With hybrid DFT (HSE06), we obtain for La$_{3}$P$_{2}$S in P-3m1 a density of states within about 0.2 eV of the Fermi energy of 0.260 states/eV per atom. Measurements on unstrained ZnTe (F-43m) find a highest zone-centre phonon of 176.8 cm⁻¹ (inelastic neutron scattering at room temperature). With DFT-PBEsol, we obtain for sphalerite ZnTe (+4.5% [110]/[001] shear strain) (remark: without LO-TO splitting) a highest phonon wavenumber at q = 0 (without LO–TO splitting) of 185 1/cm. With DFT (LDA), we obtain for CdZn$_{5}$S$_{4}$Se$_{2}$ in P3m1 (+4.5% [0001]/[11-20] shear strain) an E$_{strain}$ of 3.317 meV per atom and a shear stress of 1.146 GPa. Calculations on ordered Si$_{0.25}$Ge$_{0.75}$ in Imm2 with DFT (r2SCAN) yield a density of 4.635 g/cm³, a mean nearest-neighbour distance of 2.402 Å, an a-axis lattice constant of 3.949 Å, a lattice parameter b of 13.05 Å, a lattice constant c of 6.838 Å and a mean nearest-neighbour (NN) distance of silicon for a coordination number of 4 of 2.405 Å. With DFT-PBEsol, we obtain for PtCu in P4/nmm (same cell size and shape as PtAu) (remark: doubtful) an intraband plasma frequency ω$_{p}$ (E ∥ c) of 4.153 eV. With SCAN, we obtain for KIrS$_{2}$ in R3m (+3% uniaxial deformation along [0001]) a V/N of 20.3 Å3/atom. Calculations on GaSc$_{3}$InN$_{5}$ in Imm2 with DFT (r2SCAN) yield a calculated direct gap E$_{g}$,dir of 1.578 eV. Calculations on NaRhSe2 in P-3m1 with DFT-PBEsol (remark: without LO-TO splitting) yield a highest phonon wavenumber at q = 0 (without LO–TO splitting) of 245 1/cm. With DFT (r2SCAN), we obtain for TaNiSi in F-43m (+2% biaxial strain in (001), no Poisson relaxation) (remark: doubtful) an ab-plane electron-phonon resistivity at 300 K of 76.09 μΩ-cm, an e-ph resistivity at 300 K (I ∥ c) of 72.41 μΩ-cm, an EPC constant λ of 1.147 and an electron mean free path at 300 K of 1.437 nm. Calculations on RbCsZn$_{2}$As$_{2}$ in P-3m1 with DFT (r2SCAN) yield a m$_{h}$* (harmonic average over directions) of 0.130 m_e. Calculations on Hf2Au3Li in P4mm (on the lattice of Hf2Au3Cu) with AM05 yield a density of states within about 0.2 eV of the Fermi energy of 0.535 states/eV per atom. Experimentally, SnO2 (P42/mnm) has a band gap of 3.59 eV. With DD-r2SCANH, we obtain for SnO2 in P21/c a calculated electronic band gap of 3.58 eV. Calculations on HfZrSi$_{2}$O$_{8}$ in I-4 ((001) in-plane biaxial strain of -1.2%) with DFT (r2SCAN) yield an E$_{strain}$ of 4.625 meV per atom and a mean biaxial stress (tension positive) of -6.386 GPa. Calculations on KYPo2 in P63/mmc with SG4 (remark: doubtful: it includes the strain energy of another functional's geometry) yield an E$_{f}$ of -1.07 eV atom⁻¹. Calculations on NiO2 in P63mc (+0.75% biaxial strain in the (0001) plane) with r2SCAN+rVV10 yield a calculated electronic band gap of 1.31 eV. With LAK, we obtain for BaCu$_{2}$P$_{4}$ in I4/mmm a density of states within about 0.2 eV of the Fermi energy of 0.321 states/eV per atom. With PET-OMAD-S (machine-learned potential), we obtain for BaMg2AgSi in I4mm a compression modulus of 43 GPa. With r2SCAN+D3(BJ)-ATM, we obtain for Ac2Lu2Te5S in Cm a V/N of 32.5 Å3/atom. Calculations on VRhSb in F-43m (at 7.5 GPa) with TM yield a calculated electronic band gap of 0.00 eV. In the lab, unstrained ScAuGe (P63mc) shows a volume of 18.34 Å³/atom (diffraction). Calculations on ScAuGe in P6$_{3}$mc (+0.5% uniaxial deformation along [11-20]) with DFT-PBEsol yield a V/N of 18.2 Å3/atom. With DFT (LDA), we obtain for Co$_{2}$FeGa in P4/mmm (same cell size and shape as Co$_{2}$FeAl) a density of states within about 0.2 eV of the Fermi energy of 0.558 states/eV per atom, a mean magnitude of the group velocity on the Fermi surface of 3.365 10⁵ m/s, a DOS spin polarization near E$_{F}$ of -1.24 % and a largest on-site spin moment of 2.582 Bohr magnetons. Calculations on Cs$_{2}$KNa$_{3}$H$_{4}$F$_{2}$ in C2 with M06-2X yield a calculated electronic band gap of 5.50 eV. Calculations on SrIrCuZn in R3m with hybrid DFT (HSE06) yield a calculated electronic band gap of 0.00 eV. With hybrid DFT (HSE06), we obtain for Ga$_{2}$AlNP$_{2}$ in Imm2 (under an applied pressure of 2 GPa) a calculated direct gap E$_{g}$,dir of 1.227 eV. Calculations on LaAl in Pm-3m with DFT-PBEsol yield a second-order elastic constant C$_{44}$ of 53.83 GPa, a Poisson's ratio from the Hill-averaged bulk and shear moduli of 0.252, a longitudinal wave velocity of the polycrystalline aggregate of 4.344 km s⁻¹, a polycrystalline transverse sound velocity of 2.500 km s⁻¹ and an elastic Debye temperature θ$_{D}$ of 277.6 K. Calculations on Zn$_{6}$SeTe$_{5}$ in P3m1 with r2SCAN0 yield a calculated electronic band gap of 2.59 eV. Calculations on V$_{2}$PdAsS$_{4}$ in P-3m1 with DFT-PBEsol yield a V/N of 16.0 Å3/atom. Calculations on Na$_{2}$LiTlI$_{4}$ in Cmmm with DFT-PBEsol (remark: doubtful: the cell and its end members may not have kept one structure) yield a ΔH$_{mix}$ relative to Na$_{3}$TlI$_{4}$ (Cmmm) and Li$_{3}$TlI$_{4}$ (Cmmm) of -9.439 meV per atom. With PET-OMat-S (machine-learned potential), we obtain for HfPd$_{2}$Au in I4/mmm (remark: without LO-TO splitting) a highest phonon wavenumber at q = 0 (without LO–TO splitting) of 171 1/cm. Experimentally, unstrained PtMn (P4/mmm) has a volume of 14.66 Å³/atom (diffraction). Calculations on L10 PtMn (-1.6% uniaxial deformation along [001]) with DFT (r2SCAN) yield a V/N of 14.7 Å3/atom. With DFT (LDA), we obtain for CrSe$_{2}$ in P-3m1 a density of states within about 0.2 eV of the Fermi energy of 0.637 states/eV per atom, a mean magnitude of the group velocity on the Fermi surface of 3.348 10⁵ m/s, a DOS spin polarization near E$_{F}$ of 67.49 % and a largest on-site spin moment of 2.253 Bohr magnetons. With DFT-PBEsol, we obtain for ordered Cd$_{0.6}$Hg$_{0.4}$Se in I-4m2 (-2% uniaxial deformation along [100]) (remark: without LO-TO splitting) a highest phonon wavenumber at q = 0 (without LO–TO splitting) of 191 1/cm.